Calculated properties

PBEsol+D3(BJ)+SOC gives cubic TiHfO$_{4}$ (space group F-43m) ((001) biaxial strain, ε$_{∥}$ = +1%, ε$_{⊥}$ = 0) an energy relative to the unstrained cell of 3.160 meV/atom and a mean in-plane stress, positive in tension of 1.852 GPa. PBE gives SmCo₉Si₂ (space group I4₁/amd) a lattice constant a of 9.684 Å and a lattice constant c of 6.288 Å. In experiments on it, a = 9.752, c = 6.304 Å (diffraction). PBEsol gives CdHgS2 (space group P3m1) a volume of 25.1 Å³ per atom. r2SCAN predicts that LiMnHf2F11 (space group Cm) has a calculated gap between filled and empty bands at the mesh's k-points, which can be wider than the band gap (0 if under 0.1 eV) of 4.20 eV. GW (G₀W₀@PBE) predicts that hexagonal gallium(II) sulfide (GaS) (space group P-6m2) has a calculated band gap of 2.34 eV. In experiments on GaS (phase not stated), the band gap is 2.5 eV (indirect, bulk). GFN1-xTB (tight binding) gives alpha-silicon nitride (space group P31c) (-1.5% strain along the [11-20] axis, no transverse cell relaxation) an electron effective mass of 0.90 electron masses. Experiment gives Si3N4 (amorphous) an electron mass of 0.5 m_e (film, approximate value). HSE06@PBE gives monoclinic ZrSi$_{3}$O$_{8}$ (space group C2) a calculated smallest direct gap of 6.973 eV. LDA gives orthorhombic MgGaScO$_{4}$ (space group Imma) (same cell size and shape as MgGaAlO$_{4}$) an electron effective mass of 0.41 electron masses. PBEsol gives monoclinic MgZn$_{2}$S$_{3}$ (space group Cc) an electron effective mass of 0.19 electron masses. r2SCAN gives a sheet of Ga2SeS (+1% biaxial strain in its plane) an ionization energy of 6.21 eV. PW91 gives hexagonal calcium selenate (CaSeO$_{4}$) (space group P6$_{2}$22) (remark: doubtful: it includes the strain energy of another functional's geometry) a formation energy of -1.71 eV per atom. Experiment gives CaSeO4 (phase not stated) a formation enthalpy of -265.25 kcal/mol (298 K). PBE predicts that monoclinic InAlB$_{2}$N$_{4}$ (space group Pm) ((010) plane strained biaxially by +1%) has a calculated band gap of 0.60 eV. LAK gives orthorhombic NbTaRuCo$_{5}$ (space group Pmm2) a volume of 12.8 Å³ per atom. PBEsol predicts that wurtzite CdS (space group P63mc) (-1.2% biaxial strain in the (0001) plane) has a strain normal to the (0001) plane of 1.131 %. PW91 gives monoclinic sodium (Na) (space group C2/m) a density of states within about 0.2 eV of the Fermi level of 0.456 states/eV per atom, a mean Fermi velocity of 10.38 10⁵ m/s, a Drude plasma energy (mean over directions) of 6.143 eV, a resistivity times mean free path, ρλ (mean over directions) of 14.04 10⁻¹⁶ Ω m² and an energy relative to the bcc structure of -3.76 meV/atom. In experiments on Na (bcc, Im-3m), the plasma energy is 5.71 eV (optical). PET-OMat-S (machine-learned potential) predicts that monoclinic NaLiNi$_{2}$O$_{4}$ (space group C2/m) has a volume of 9.5 Å³ per atom. PBE0@PBE predicts that cubic Mg$_{3}$CTe (space group Pm-3m) ((001) plane strained biaxially by +0.8%) has a calculated band gap of 2.02 eV. MACE-MPA-0 (machine-learned potential) gives Pb2ZrNbO6 (space group P4/mmm) (-2.25% uniaxial strain along [001]) a volume of 14.2 Å³ per atom. PET-MAD-S 1.6 (machine-learned potential) gives rhombohedral YInN$_{2}$ (space group R-3m) a shear modulus (Hill average) of 85.03 GPa, a Young's modulus (Hill average) of 221.3 GPa, an elastic constant C11 of 336.2 GPa, an elastic constant C12 of 121.9 GPa, an elastic constant C13 of 106.4 GPa and an elastic constant C33 of 330.6 GPa. PET-OMat-S (machine-learned potential) gives monoclinic InGa$_{6}$AlN$_{8}$ (space group Pm) ((010) plane strained biaxially by +0.5%) an energy relative to the unstrained cell of 0.634 meV/atom and a mean in-plane stress, positive in tension of 1.693 GPa. PET-MAD-S 1.6 (machine-learned potential) predicts that alpha-titanium aluminum carbide 312 has a volume of 12.8 Å³ per atom. rVV10 predicts that monoclinic Ge$_{4}$SSe$_{2}$Te (space group Pm) ((001) biaxial strain, ε$_{∥}$ = +2.25%, ε$_{⊥}$ = 0) has a mean distance to the nearest neighbour of 2.591 Å, a shortest distance from Te to its first shell of neighbours of 2.799 Å and a longest distance from Te to its first shell of neighbours of 2.842 Å. PBEsol predicts that famatinite-type Ga$_{3}$AlAs$_{4}$ ((100) plane strained biaxially by +1%) has a volume of 23.3 Å³ per atom. PET-OMAD-S (machine-learned potential) predicts that tetragonal ScGaN$_{2}$ (space group P4/mmm) (-0.8% [100] uniaxial strain) has an energy relative to the unstrained cell of 0.836 meV/atom and a uniaxial stress, positive in tension of -3.308 GPa. r2SCAN0 gives orthorhombic TiSi$_{2}$O$_{6}$ (space group C222) a calculated band gap of 6.94 eV. r2SCAN predicts that trigonal TaSiC$_{2}$ (space group P3m1) has an elastic constant C33 of 426.6 GPa, an elastic constant C44 of 60.30 GPa, a Poisson's ratio (Hill average) of 0.296, a longitudinal speed of sound in a polycrystal of 6.647 km/s, a transverse speed of sound in a polycrystal of 3.577 km/s and an elastic Debye temperature of 516.4 K. r2SCAN gives monoclinic TiWO$_{5}$ (space group Pm) (5 GPa) a volume of 11.6 Å³ per atom. PBEsol predicts that orthorhombic TiMoN (space group Imma) (+1% strain along the [010] axis, no transverse cell relaxation) has a calculated band gap of 0.00 eV. GFN1-xTB (tight binding) gives tetragonal B$_{2}$PN (space group P-4m2) ((001) plane strained biaxially by -0.8%) a hole mass (harmonic mean over directions) of 0.396 m_e, an energy relative to the unstrained cell of 1.733 meV/atom and a mean in-plane stress, positive in tension of -3.976 GPa. HSE06 predicts that monoclinic Sc$_{2}$TaNbO$_{8}$ (space group P2) (strained +2.25% in shear between [010] and [100]) has a calculated smallest direct gap of 5.254 eV. LDA predicts that a two-dimensional crystal of LiCuBr$_{2}$ (uniaxial ΔL/L$_{0}$ = +1% along the in-plane direction orthogonal to a shortest lattice vector) (remark: doubtful: the reference from which the result counts may be unsound) has an ionization energy of 5.67 eV. PBEsol+D3+SOC gives tetragonal SbSe$_{3}$ (space group P4/mmm) (strained +3.6% in shear between [001] and [100]) (remark: doubtful) a mean Fermi velocity of 10.35 10⁵ m/s.